Calculations on SrCuNiP2 in F222 (F222 order) with optPBE-vdW yield a near-Fermi-level density of states (DOS, window half-width ≈ 0.4 eV) of 0.342 states/eV per atom.

Calculations on Au$_{3}$GeS$_{4}$ in Pmn2$_{1}$, #31 with r²SCAN yield a computed VBM–CBM gap of 0.00 eV.

Calculations on Al$_{5}$GaSbAs$_{5}$ in Pmm2, #25 (+4.5% shear deformation between [100] and [010]) with PBEsol+D3(BJ) (remark: doubtful) yield an average electron effective mass of 0.18 m_0.

With r²SCAN+D3(BJ), we obtain for C$_{7}$H$_{8}$O$_{2}$Te in P-1, #2 (ε_[010] = -1.5%, uniaxial) a computed minimum direct band gap of 2.184 eV.

Calculations on the cadmium gold fluoride CdAuF$_{5}$ in P-1, #2 (at the lattice parameters of CaAuF$_{5}$) with MVS (remark: doubtful) yield a directionally averaged hole effective mass (harmonic mean) of 1.794 m_0.

With MACE-MPA-0 (machine-learned potential), we obtain for Zr$_{3}$In intermetallic in P6$_{3}$/mmc, #194 a mean atomic volume of 22.5 Å³/atom. Measurements on Zr3In (Pm-3m) find a volume of 22.18 Å³/atom (diffraction).

With PET-MAD-S 1.6 (machine-learned potential), we obtain for Pt$_{4}$Cu$_{3}$ intermetallic in I4/mmm, #139 (at the lattice parameters of Au$_{4}$Cu$_{3}$) (remark: doubtful: it relaxed to a cell whose proportions differ from the given one's by over 8%) an elastic stiffness coefficient c$_{44}$ of 59.33 GPa, a Hill-averaged Poisson ratio of 0.335, a speed of sound (longitudinal, polycrystalline) of 3.432 km/s, an aggregate shear-wave velocity V$_{S}$ of 1.708 km/s and a Debye temperature derived from elastic moduli of 230.8 K.

Calculations on C6H4S4 in P-1 (at 0.5 GPa) with r²SCAN+D3(BJ) (remark: doubtful) yield an average electron effective mass of 2.70 m_0.

With r²SCAN, we obtain for the nickel manganese tantalum oxide Ni$_{2}$MnTaO$_{6}$ in R3, #146 a mean atomic volume of 10.3 Å³/atom.

With PBEsol, we obtain for Hg2Pt2Ga in P4/mbm an E$_{form}$ of -0.18 eV atom⁻¹.

Calculations on La$_{4}$AgZn$_{2}$Al intermetallic in C2, #5 with r²SCAN (remark: doubtful: it includes the strain energy of another functional's geometry) yield an energy relative to the ordered R-3m structure of -1.271 meV atom⁻¹.

Calculations on Rh2In2Sn in P-3m1 with HSE06 yield an elastic stiffness coefficient c$_{33}$ of 225.7 GPa, an elastic stiffness coefficient c$_{44}$ of 57.53 GPa, a Hill-averaged Poisson ratio of 0.320, a speed of sound (longitudinal, polycrystalline) of 4.684 km/s, an aggregate shear-wave velocity V$_{S}$ of 2.412 km/s and a Debye temperature derived from elastic moduli of 301.4 K.

With BEEF-vdW, we obtain for Ta$_{2}$Ru$_{3}$ intermetallic in C2/m, #12 (remark: doubtful: it includes the strain energy of another functional's geometry) an E$_{form}$ of -0.14 eV atom⁻¹.

Calculations on TiNb$_{15}$ intermetallic in Pm-3m, #221 (+0.8% (110) biaxial strain) with HISS yield a computed VBM–CBM gap of 0.00 eV.

With r²SCAN, we obtain for the hafnium niobium carbide Hf$_{4}$NbC$_{5}$ in I4/m, #87 an E$_{form}$ of -1.07 eV atom⁻¹.

With PBEsol, we obtain for Ta$_{2}$MnIn intermetallic in P4/mmm, #123 a lowest ω$_{opt}$(Γ) (< 0 if imaginary) of 67.14 cm-1.

With r²SCAN+rVV10, we obtain for Ta3Ag in Pm-3n a mean atomic volume of 17.5 Å³/atom.

Calculations on BaPb$_{2}$ intermetallic in P-3m1, #164 with RPA@r²SCAN yield an E$_{form}$ of -0.54 eV atom⁻¹.

Calculations on Rb2VBr5 in I4mm with SevenNet-l3i5 (machine-learned potential) yield a mean atomic volume of 38.3 Å³/atom.

With WC, we obtain for PdCu$_{4}$In intermetallic in F-43m, #216 a near-Fermi-level density of states (DOS, window half-width ≈ 0.2 eV) of 0.329 states/eV per atom.

With r²SCAN, we obtain for the rubidium lanthanum yttrium telluride Rb$_{2}$LaYTe$_{4}$ in P2/m, #10 (remark: doubtful) an average electron effective mass of 0.54 m_0.

With r²SCAN, we obtain for Cs2AgRhF6 in Fm-3m a strong-absorption onset (α = 10 μm⁻¹) of 2.969 eV, a R at 589 nm of 10.62 %, a real part of the complex refractive index at 589 nm of 1.967, a k at 589 nm of 0.001, a real part of the complex refractive index at 193 nm of 2.055 and a k at 193 nm of 0.220.

Calculations on AgCaTeF in P4/nmm, #129 (ε = +1% along [001], all other strain components zero) with PBEsol yield a computed VBM–CBM gap of 1.29 eV.

Calculations on Zr$_{6}$OsNi intermetallic in I4/mmm, #139 with PBEsol+DMFT yield a largest local d moment surviving at long times in the paramagnet of 0.158 μB, a max. d-shell μ$_{inst}$ of 1.028 μB and a QP mass enhancement of 1.065.

With r²SCAN+rVV10, we obtain for the barium chromium oxide BaCr$_{2}$O$_{5}$ in Pmmn, #59 (ε = +4.5% along [001], all other strain components zero) (remark: doubtful: the result may have an error that comes from the set-up or the analysis) a maximum site-projected spin moment of 1.599 μB.

Calculations on Zr$_{4}$N$_{4}$BrClI$_{2}$ in Ama2, #40 with vdW-DF (remark: doubtful: it includes the strain energy of another functional's geometry) yield an energy relative to the ordered Fmm2 structure of 0.253 meV atom⁻¹.

With PBEsol, we obtain for the strontium nickel selenide SrNiSe$_{3}$ in P6$_{3}$mc, #186 a near-Fermi-level density of states (DOS, window half-width ≈ 0.2 eV) of 0.715 states/eV per atom.

With r²SCAN, we obtain for CoPt$_{3}$Cu$_{4}$ intermetallic in C2/m, #12 a mean atomic volume of 13.2 Å³/atom.

With MACE-MPA-0 (machine-learned potential), we obtain for the cobalt platinum germanide CoPt$_{2}$Ge$_{4}$ in C2/m, #12 a K$_{0}$ of 125 GPa.

Calculations on the tin oxide SnO in Pmn2$_{1}$, #31 with r²SCAN+D3(BJ) yield an a of 3.306 Å, a mass density of 5.829 g/cm³, a mean NN distance of 2.121 Å, a shortest O–neighbor distance in the first coordination shell of 2.121 Å and a d$_{max}$ from O to its first coordination shell of 2.131 Å. When SnO (P4/nmm) is measured, the density is 6.45 g/cm³ (given as specific gravity).

With SevenNet-0 (machine-learned potential), we obtain for HgLi$_{2}$GeS$_{3}$Se in Cc, #9 an E$_{form}$ of -0.70 eV atom⁻¹.

With rVV10, we obtain for C7H8O in P21 a mean atomic volume of 8.9 Å³/atom. In the lab, it shows a volume of 9.56 Å³/atom (210 K, diffraction).